Simulation summary

At the GGA-PBE level, double perovskite RuLuBa2O6 shows a volume of 14.5 Å³/atom. Experimentally, it has a volume of 14.15 Å³/atom (diffraction).

According to GGA-PBEsol, spinel In2MgO4 (Fd-3m) has a volume of 12.8 Å³/atom.

At the r²SCAN level, NiY6Si2 (P-62m) shows a volume of 24.9 Å³/atom.

According to r²SCAN, LuCmO3 (R-3) has a volume of 14.8 Å³/atom.

According to r²SCAN, Na2NiN (P-3m1) has a volume of 15.4 Å³/atom.

According to r²SCAN, YMnCo4 (Cmmm) has a volume of 14.5 Å³/atom.

According to r2SCAN+U, MnAgF3 (P63/mmc) has a volume of 15.3 Å³/atom.

At the GGA-PBE level, EuRu2Si2 (I4/mmm) shows a volume of 17.5 Å³/atom.

At the r2SCAN+U+rVV10 level, Mn2Cs3Cl9 (P1) shows a volume of 28.5 Å³/atom.

According to r2SCAN+D4, Lu3TeS2Br3 (P21/m) has a volume of 30.2 Å³/atom.

According to r²SCAN, Al4Na3Si2 (Imm2) (spin polarization neglected) has a volume of 20.7 Å³/atom.

At the r2SCAN+U level, IrCo2Sr3O9 (Cm) shows a volume of 12.1 Å³/atom.

According to r2SCAN+U, CoKAsO4 (R-3) has a volume of 15.1 Å³/atom.

According to r²SCAN, CoYGe (Pnma) has a volume of 17.9 Å³/atom.

At the GGA-PBE level, TiTa3Nb2Sn2 (Pmm2) shows a volume of 18.7 Å³/atom.

At the r²SCAN level, FeNiAl2Si (P3m1) shows a volume of 13.1 Å³/atom.